Computed values

With PBEsol, we obtain for In1 S1 (#225) (at 1.5 GPa) a volume of 21.2 Å³ per atom. In experiments on In1 S1 (Pnnm) at ambient pressure, the volume is 23.29 Å³/atom (diffraction).

With HSEsol, we obtain for Ir4 Pd3 V1 (#139) a volume of 13.7 Å³ per atom.

Calculations on Y2OsPt3Si4 (P-4m2) (-2.4% biaxial strain in the (001) plane) with PET-OMat-S (machine-learned potential) yield a volume of 16.8 Å³ per atom.

With PET-OMAD-S (machine-learned potential), we obtain for YPd2Al3 (P6/mmm) a volume of 17.2 Å³ per atom.

Calculations on In2 Se3 Ti1 (#11) with rev-vdW-DF2 yield a volume of 24.9 Å³ per atom.

With HSE06+D3, we obtain for C4H8N3O4P (#1) (at 1.5 GPa) a volume of 8.7 Å³ per atom. When C4H8N3O4P (P1) at ambient pressure is measured, the volume is 9.61 Å³/atom (293 K, diffraction).

With rVV10, we obtain for C2H4P4 (#9) a volume of 16.2 Å³ per atom.

With r²SCAN, we obtain for Be1 Cu2 Se4 Ti1 (#121) a volume of 20.5 Å³ per atom.

With MACE-MPA-0 (machine-learned potential), we obtain for Br3 K1 Yb1 (#221) ((111) in-plane biaxial strain of +0.75%) a volume of 37.3 Å³ per atom.

With HSE06, we obtain for Co1 Ge1 Ir1 Mn1 (#216) a volume of 13.2 Å³ per atom.

With r²SCAN, we obtain for tetragonal YOF a volume of 13.3 Å³ per atom. As measured, YOF (R-3m) has a volume of 13.10 Å³/atom (diffraction).

With MS-PBEl, we obtain for Hf2 N1 (#141) a volume of 15.4 Å³ per atom.

Calculations on Co3AlCu2 (Amm2) with EAM (force field) yield a volume of 12.2 Å³ per atom.

With EAM (force field), we obtain for TaW2 (P63/mmc) a volume of 17.8 Å³ per atom.

With LDA, we obtain for Bi1 K2 Mg2 Sb1 (#99) a volume of 30.7 Å³ per atom.

With PET-OMAD-S (machine-learned potential), we obtain for Te (#148) (at 0.5 GPa) a volume of 32.0 Å³ per atom. Experiment gives Te (P3121) at ambient pressure a volume of 33.94 Å³/atom (diffraction).

Calculations on Ga5 N4 P1 (#119) with vdW-DF2 yield a volume of 14.2 Å³ per atom.

Calculations on S1 Se1 Si1 (#6) with HSE06+D3 yield a volume of 23.8 Å³ per atom.

With PET-MAD-S 1.6 (machine-learned potential), we obtain for Al1 Ga5 P2 Sb4 (#5) a volume of 25.7 Å³ per atom.

Calculations on Fe7Ga (I4/mmm) with PBEsol yield a volume of 11.3 Å³ per atom.

Calculations on ordered InAs0.25Sb0.75 (#38) with PET-OMat-S (machine-learned potential) yield a volume of 34.8 Å³ per atom.

With r²SCAN, we obtain for Ag2 F5 O1 Sb1 (#44) (remark: doubtful: two programs disagree under PBEsol) a volume of 18.7 Å³ per atom.

Calculations on Co3Ga2Sn2 (R-3m) with PET-OMat-S (machine-learned potential) yield a volume of 15.2 Å³ per atom.

Calculations on ordered HgSe0.125Te0.875 (#42) with PBEsol yield a volume of 34.0 Å³ per atom.

Calculations on Nb1 O6 Si2 (#162) (uniaxial strain ε = +0.75% along [0001]) with PBEsol yield a volume of 9.2 Å³ per atom.

With rVV10, we obtain for C22H24O4 (P-1) (remark: doubtful: the cell isn't fully relaxed) a volume of 9.0 Å³ per atom.

With rev-vdW-DF2, we obtain for Hf2 S4 Se6 Sn3 (#156) ((0001) in-plane biaxial strain of +0.75%) a volume of 24.8 Å³ per atom.

Calculations on CH2ClI (#33) (at 4 GPa) with PET-MAD-S 1.6+D3(BJ) (machine-learned potential) yield a volume of 15.5 Å³ per atom. In experiments on CH2ClI (Pna21) at ambient pressure, the volume is 20.71 Å³/atom (180 K, diffraction).

Calculations on C26H16O2 (#14) (at 0.5 GPa) with r²SCAN+D4 (remark: doubtful: the cell isn't fully relaxed) yield a volume of 9.2 Å³ per atom. When C26H16O2 (P21/c) at ambient pressure is measured, the volume is 10.26 Å³/atom (296 K, diffraction).

Calculations on Ba4ZnAg2Al (Pmm2) (Pmm2 order with 50% unlike pairs) with PBEsol yield a volume of 34.2 Å³ per atom.

With PBEsol, we obtain for Cu1 Ni7 Pt1 Ru3 (#47) a volume of 11.7 Å³ per atom.

With PBEsol, we obtain for Ga4 S7 Sn1 (#7) ((001) in-plane biaxial strain of +2%) a volume of 23.8 Å³ per atom. Measurements on unstrained Ga4 S7 Sn1 (Pc) find a volume of 22.91 Å³/atom (293 K, diffraction).